Calculated properties

At the r2SCAN+SOC level, HfTaCu2 (P-6m2) shows a ΔE<sub>f</sub> of 0.31 eV per atom.

According to MS2, ordered Sc<sub>0.25</sub>Ga<sub>0.25</sub>Al<sub>0.5</sub>N (P4mm) has a hole effective mass (harmonic mean over directions) of 0.358 m₀.

At the r²SCAN level, K (Im-3m) (at 3 GPa) shows a volume of 50.8 A^3/atom. Experimentally, K (Im-3m) at ambient pressure has a volume of 72.23 Å³/atom (78 K, diffraction).

According to PBEsol+D3, CaAlSiH (P3m1) has a volume of 16.5 A^3/atom.

At the AM05 level, CsCl-type YMg shows an electronic DOS in a window of about ±0.2 eV centered on the Fermi energy of 1.247 states/eV per atom and a ⟨v<sub>F</sub>⟩ of 2.895 10⁵ m/s.

According to LDA, beta-PdCu (+1% [110] uniaxial strain) (remark: doubtful) has an electronic DOS in a window of about ±0.2 eV centered on the Fermi energy of 0.706 states/eV per atom.

At the PBE+D3(BJ) level, cuprite (cuprous oxide) (+0.5% [001] uniaxial strain) shows a strain energy of 0.018 meV/atom and a σ<sub>uniaxial</sub> (tensile > 0) of 0.090 GPa.

According to PET-OMat-S (machine-learned potential), Zr3CN2 (I4/mmm) (remark: without LO-TO splitting) has an ω<sub>max</sub>(Γ) of 541 cm⁻¹.

According to PBEsol, ordered Cd<sub>0.5</sub>Hg<sub>0.5</sub>S (P-4m2) has a volume of 25.2 A^3/atom.

At the r²SCAN level, CsCl-type CaPd (Pm-3m) shows a c<sub>44</sub> of 27.00 GPa, a Drude plasma energy ħω_p averaged over directions of 4.837 eV, a bulk resistivity × MFP, directional mean of 16.93 10⁻¹⁶ Ω m², a Voigt-Reuss-Hill Poisson ratio ν<sub>VRH</sub> of 0.341, a longitudinal sound velocity v<sub>l</sub> (polycrystalline) of 3.991 km s⁻¹ and a transverse wave speed c<sub>T</sub> in a polycrystalline solid of 1.960 km s⁻¹.

According to LDA, cubic barium chloride (at a pressure of 6 GPa) has an electron band mass of 0.77 m₀.

According to r²SCAN, HfSiC2 (R3m) (-2.4% biaxial strain in the (0001) plane) has a volume of 12.6 A^3/atom.

According to PBE, D022 niobium trialuminide (I4/mmm) has an electronic DOS in a window of about ±0.2 eV centered on the Fermi energy of 0.134 states/eV per atom.

According to LDA, Zn2SeTe (P-4m2) (at 4 GPa) has a volume of 23.2 A^3/atom.

According to PBEsol, ordered Ge<sub>0.25</sub>Si<sub>0.75</sub> (P3m1) ((0001) biaxial strain, ε = -1.6%) (remark: without LO-TO splitting) has an ω<sub>max</sub>(Γ) of 507 cm⁻¹. In experiments on Ge0.25Si0.75 (diamond-type random alloy, Fd-3m), the highest zone-centre phonon is 502 cm⁻¹ (film, 300 K, Raman scattering).

At the PBEsol level, half-Heusler ScNiSb (F-43m) shows a B<sub>0</sub> of 115 GPa.

At the PBEsol level, LaAl2Sb2 (P-3m1) (on the lattice of LaAl2Ge2) shows an electronic DOS in a window of about ±0.2 eV centered on the Fermi energy of 0.580 states/eV per atom, a Drude plasma energy ħω_p averaged over directions of 5.135 eV, a ħω_p,ab of 5.391 eV, an unscreened plasma frequency along c of 4.582 eV, a bulk resistivity × MFP, directional mean of 12.69 10⁻¹⁶ Ω m² and a basal-plane ρλ of 11.51 10⁻¹⁶ Ω m².

At the PBEsol level, fcc strontium shows a unit-cell parameter a of 5.919 Å, a density of 2.807 g cm⁻³, an average nearest-neighbor distance of 4.185 Å and an average distance d<sub>avg</sub> from Sr to the 12 nearest atoms of 4.185 Å. As measured, it has a = 6.087 Å (cubic) and a density of 2600 kg/m³ (α, fcc, 293 K).

At the LDA level, InBP2 (R3m) shows a volume of 17.6 A^3/atom.

At the PBEsol level, TiWCuNi (F-43m) (with the lattice vectors of TiWMoNi) shows a net spin moment of 0.13 Bohr magnetons per atom.

At the r²SCAN level, ordered Ta<sub>0.5</sub>Nb<sub>0.5</sub>C (P-4m2) shows an electronic DOS in a window of about ±0.2 eV centered on the Fermi energy of 0.376 states/eV per atom, a ⟨v<sub>F</sub>⟩ of 6.563 10⁵ m/s, a G<sub>VRH</sub> of 84.05 GPa, a VRH-averaged elastic modulus E of 224.3 GPa, a c<sub>11</sub> of 342.8 GPa and a c<sub>12</sub> of 161.1 GPa.

At the PBEsol level, δ-WN (P-6m2) shows an electronic DOS in a window of about ±0.2 eV centered on the Fermi energy of 0.494 states/eV per atom, a ⟨v<sub>F</sub>⟩ of 7.260 10⁵ m/s, a G<sub>VRH</sub> of 180.7 GPa, a VRH-averaged elastic modulus E of 472.5 GPa, a c<sub>11</sub> of 688.9 GPa and a c<sub>12</sub> of 213.1 GPa. As measured, WN (phase not stated) has a Young's modulus of 390 GPa (single crystal).

At the r²SCAN level, calcite CaCO3 (R-3c) shows an electron band mass of 1.90 m₀.

At the LAK level, titanium (Ti) (P6/mmm) (remark: doubtful: the average over energy may be far from the value at the Fermi level itself, and can even change the other way) shows an electronic DOS in a window of about ±0.2 eV centered on the Fermi energy of 0.681 states/eV per atom.